Simulation summary

CaCu5-type Cu5La / PBEsol / volume per atom 15.2 Å³/atom
Ba2TiSnO6 (P4/mmm), +1% biaxial strain in the (110) plane / rigid-ion Morse (force field) / volume per atom 13.6 Å³/atom
orthorhombic AlBP2 (Pmn21) / PET-OMat-S (machine-learned potential) / volume per atom 15.9 Å³/atom
monoclinic As2BaGa2 (P21/c) / PET-OMat-S (machine-learned potential) / volume per atom 26.9 Å³/atom [measured: volume 25.62 Å³/atom (200 K, diffraction)]